DFT results

[r2SCAN meta-GGA] Cs2ThPu3O12 (C2/m): volume = 18.1 Å³/atom
[r2SCAN meta-GGA] LaGa4Am3O12 (Pm): volume = 11.6 Å³/atom
[r2SCAN meta-GGA] UP2O8I (C2/m): volume = 19.5 Å³/atom
[r2SCAN meta-GGA] Ag3F (P21/m): volume = 15.5 Å³/atom
[r2SCAN meta-GGA] Ba4SrMg (P4/mmm): volume = 57.7 Å³/atom
[r2SCAN meta-GGA] Y6HfS8 (Fm-3m): volume = 21.9 Å³/atom
[r²SCAN+U] TlBa2Cu2AmO7 (Pmm2): volume = 14.7 Å³/atom
[r²SCAN+rVV10] Y2NI3 (C2/m): volume = 30.7 Å³/atom
[r2SCAN meta-GGA] Ba2Au5In3 (P-4m2): volume = 26.2 Å³/atom
[r²SCAN+U] V4O5F7 (P1): volume = 12.3 Å³/atom
[r2SCAN meta-GGA] Ag2ZnAl3 (P4/mmm): volume = 16.2 Å³/atom
[r2SCAN meta-GGA] BaAg(SeO3)2 (C2/c): volume = 17.7 Å³/atom
[r2SCAN meta-GGA] Ca2Ni4Ge3Sb (P-4m2): volume = 17.0 Å³/atom
[r2SCAN meta-GGA] Ta2CoSi2 (C2/m): volume = 13.9 Å³/atom
[r2SCAN meta-GGA] Hf6ON (R-3): volume = 17.2 Å³/atom
[r2SCAN meta-GGA] Ag12ZnAl6 (R-3): volume = 16.4 Å³/atom
[r²SCAN+U+rVV10] TlCuBr5 (C2/c): volume = 32.1 Å³/atom
[r2SCAN meta-GGA] Cu3FeS8 (R-3): volume = 15.3 Å³/atom
[r²SCAN+rVV10] C (P6_3/mmc): volume = 8.9 Å³/atom [experimental value: C (Fd-3m): volume = 5.67 Å³/atom (313 K, diffraction)]
[r2SCAN meta-GGA] ZrTi3 (Pmmn): volume = 18.9 Å³/atom
[r2SCAN meta-GGA] Y2Zr (I4/mmm): volume = 29.8 Å³/atom
[r²SCAN+rVV10] Cs2RbPb2I7 (I4/mmm): volume = 50.6 Å³/atom
[r2SCAN meta-GGA] CsIrPbH6 (P3m1): volume = 15.7 Å³/atom
[r2SCAN meta-GGA] Sr2CaWO6 (Fm-3m): volume = 14.1 Å³/atom [experimental value: Sr2CaWO6 (P21/c): volume = 13.84 Å³/atom (293 K, diffraction)]
[r²SCAN+U] PuO2Cl2 (Pnma): volume = 21.7 Å³/atom
[r2SCAN meta-GGA] TlInCr2O8·2H2O (C2/m): volume = 12.3 Å³/atom
[r2SCAN meta-GGA] Y4MgGa12 (Im-3m): volume = 19.4 Å³/atom
[r2SCAN meta-GGA] CoAl12 (Im-3): volume = 15.7 Å³/atom
[r2SCAN meta-GGA] ThRhSi3 (I4mm): volume = 17.6 Å³/atom
[r2SCAN meta-GGA] TiIrGe (Ima2): volume = 15.1 Å³/atom
[r²SCAN+rVV10] C22H28I4N4O2PtS2 (P-1): volume = 11.8 Å³/atom
[r²SCAN+U] MnFeP4O12 (C2/c): volume = 12.4 Å³/atom